First-principles data

In$_4$P$_3$As (space group P$\bar{4}$m2), neutral P vacancy defect (site 1 of 2), 32-atom host supercell by HSE06 => calculated widest gap near the Fermi level 0.661 eV, calculated gap between filled and empty levels 0.000 eV
Te$_4$O$_9$ (space group R$\bar{3}$) by TASK => calculated widest gap near the Fermi level 3.312 eV, calculated gap between filled and empty levels 3.312 eV
rhombohedral Sb2Te3 (space group R-3m) by M05-2X => calculated widest gap near the Fermi level 2.252 eV, calculated gap between filled and empty levels 2.252 eV; vs experimental value: band gap = 0.3 eV (rhombohedral)
scheelite scandium vanadate, vanadium-site Sn, site fraction 1/10 by HSE06 => calculated widest gap near the Fermi level 3.658 eV, calculated gap between filled and empty levels 0.000 eV, net spin moment of the cell 1 μB, largest spin moment on one atom 0.106 μB; vs experimental value: undoped ScVO4 (I41/amd): optical gap = 3.49 eV (77 K, lowest band of the luminescence excitation spectrum)
Pb$_4$SnS$_2$Se$_3$ (space group R3m), Se-site Bi (site 3 of 3), site fraction 1/12 by r2SCAN => calculated widest gap near the Fermi level 0.266 eV, calculated gap between filled and empty levels 0.000 eV
orthorhombic silicon diselenide (space group Ibam) by DD-RSH-CAM => calculated widest gap near the Fermi level 3.234 eV, calculated gap between filled and empty levels 3.234 eV; vs experimental value: SiSe2 (phase not stated): band gap = 2.4 eV
BeSnPAs (space group I2$_1$2$_1$2$_1$) by HISS => calculated widest gap near the Fermi level 1.720 eV, calculated gap between filled and empty levels 1.720 eV
Al$_2$BP$_2$As (space group P3m1), P-site Se (next to 1 B), site fraction 1/18 by vdW-DF-C09 => calculated widest gap near the Fermi level 1.045 eV, calculated gap between filled and empty levels 0.000 eV
SrAg2S2 (space group Fddd), K substituting for Sr, 1 in 6 by r²SCAN+rVV10 => calculated widest gap near the Fermi level 2.289 eV, calculated gap between filled and empty levels 0.000 eV
Cd$_3$Zn$_2$SeTe$_4$ (space group F222), Te-site Sb (next to 2 Cd and 2 Zn), site fraction 1/12 by HSE06 => calculated widest gap near the Fermi level 1.288 eV, calculated gap between filled and empty levels 0.000 eV
LaSF (lanthanum fluorosulfide) (space group Pnma), F-site Cl, site fraction 1/8 by HSE06 => calculated widest gap near the Fermi level 3.921 eV, calculated gap between filled and empty levels 3.921 eV; vs experimental value: undoped LaSF (P4/nmm): band gap = 2.8 eV (optical absorption edge)
HfS$_3$ (hafnium trisulfide) (space group P2$_1$/m), Hf-site Bi, site fraction 1/8 by vdW-DF-C09 (remark: doubtful: the moment doesn't fit the electron count, so bands are partly filled on this k-mesh) => calculated widest gap near the Fermi level 0.865 eV, calculated gap between filled and empty levels 0.000 eV; vs experimental value: undoped HfS3 (ZrSe3 type, P21/m): optical gap = 1.95 eV (diffuse reflectance spectroscopy)
BaPbHgO$_2$Br$_2$ (space group Cm) by PBEsol => calculated widest gap near the Fermi level 2.698 eV, calculated gap between filled and empty levels 2.698 eV
Ga$_2$Al$_5$P$_4$As$_3$ (space group R3m), neutral Al-on-As antisite defect (site 1 of 3), 42-atom host supercell by HSE06 => calculated widest gap near the Fermi level 0.407 eV, calculated gap between filled and empty levels 0.000 eV
InGaAl₂P₄ (space group Amm2) by HSEsol => calculated widest gap near the Fermi level 2.045 eV, calculated gap between filled and empty levels 2.045 eV
Cs2MnSnTe4 (space group P-1), Fe substituting for Mn, 1 in 4 by HSE06 => calculated widest gap near the Fermi level 1.656 eV, calculated gap between filled and empty levels 1.656 eV, net spin moment of the cell 19 μB, largest spin moment on one atom 4.601 μB
Bi$_3$InSe$_6$ (space group Cmc2$_1$), In-site Ga, site fraction 1/4 by B1WC => calculated widest gap near the Fermi level 1.547 eV, calculated gap between filled and empty levels 1.547 eV; vs experimental value: Bi1.5In0.5Se3 (alloy, R-3m): band gap = 0.6 eV (film, optical)
YVO$_4$ (yttrium orthovanadate) (space group C2/c), Y-site Na, site fraction 1/4 by HSE06 (remark: doubtful: the moment doesn't fit the electron count, so bands are partly filled on this k-mesh) => calculated widest gap near the Fermi level 3.483 eV, calculated gap between filled and empty levels 0.000 eV, net spin moment of the cell 1 μB, largest spin moment on one atom 0.318 μB; vs experimental value: undoped YVO4 (I41/amd): band gap = 3.5 eV (host of activated phosphor)
BaCu$_2$O$_2$ (space group I4$_1$/amd), Ba-site Sc, site fraction 1/6 by PBEsol => calculated widest gap near the Fermi level 0.911 eV, calculated gap between filled and empty levels 0.000 eV
Ga2Ge2O7 (space group P21/c), Bi substituting for Ge, 1 in 8 by r²SCAN+rVV10 => calculated widest gap near the Fermi level 1.658 eV, calculated gap between filled and empty levels 0.636 eV
NiO (nickel(II) oxide) (space group R$\bar{3}$m), O-site Ge, site fraction 1/32 by r2SCAN => calculated widest gap near the Fermi level 0.518 eV, calculated gap between filled and empty levels 0.518 eV; vs experimental value: undoped NiO (R-3m): band gap = 4.0 eV (powder, O K-edge x-ray emission and absorption)
W$_4$Se$_3$Te$_5$ (space group P3m1), Te-site I (site 3 of 5), site fraction 1/15 by HSE06 => calculated widest gap near the Fermi level 0.669 eV, calculated gap between filled and empty levels 0.000 eV
Ga4AlAs5 (space group I-4m2) by r2SCAN => calculated widest gap near the Fermi level 1.215 eV, calculated gap between filled and empty levels 1.215 eV; vs experimental value: Al0.2Ga0.8As (alloy, F-43m): band gap = 1.7 eV (film, host layers of quantum well solar cell)
Th$_3$Sb$_4$ (space group I$\bar{4}$3d), Sb-site Te, site fraction 1/16 by HSE06 => calculated widest gap near the Fermi level 0.209 eV, calculated gap between filled and empty levels 0.000 eV
Zr$_3$TiO$_8$ (space group Cmmm), Zr-site Hf (site 1 of 2), site fraction 1/6 by HSE06 => calculated widest gap near the Fermi level 4.250 eV, calculated gap between filled and empty levels 4.250 eV
K$_2$NaIrCl$_6$ (space group I4/m), Cl-site S (2-fold site), site fraction 1/18 by ωB97X (remark: doubtful: the run may have ended in a false, metastable or unconverged electronic or spin state) => calculated widest gap near the Fermi level 2.663 eV, calculated gap between filled and empty levels 0.000 eV
CsVN$_2$ (space group Fd$\bar{3}$m), vanadium-site Ta, site fraction 1/8 by HSE06 => calculated widest gap near the Fermi level 1.411 eV, calculated gap between filled and empty levels 1.411 eV
SiGe (space group Pmma) by HSE06 => calculated widest gap near the Fermi level 0.961 eV, calculated gap between filled and empty levels 0.961 eV; vs experimental value: Si0.5Ge0.5 (alloy, amorphous): optical gap = 1.45 eV (film, hydrogenated a-Si,Ge:H, about 50 at.% Ge, glow discharge, Tauc plot)
SrBi$_2$O$_4$ (space group C2/m) by HSE06+D3(BJ) => calculated widest gap near the Fermi level 3.716 eV, calculated gap between filled and empty levels 3.716 eV
C$_6$NH$_6$Br$_3$ (space group P2$_1$/m) by HSE06@PBE => calculated widest gap near the Fermi level 4.508 eV, calculated gap between filled and empty levels 4.508 eV
ScCrS$_3$ (space group R$\bar{3}$), Sc-site Ca, site fraction 1/6 by LDA => calculated widest gap near the Fermi level 0.510 eV, calculated gap between filled and empty levels 0.000 eV
MgCd$_2$ZnSe$_4$ (space group P3m1) by HISS => calculated widest gap near the Fermi level 2.336 eV, calculated gap between filled and empty levels 2.336 eV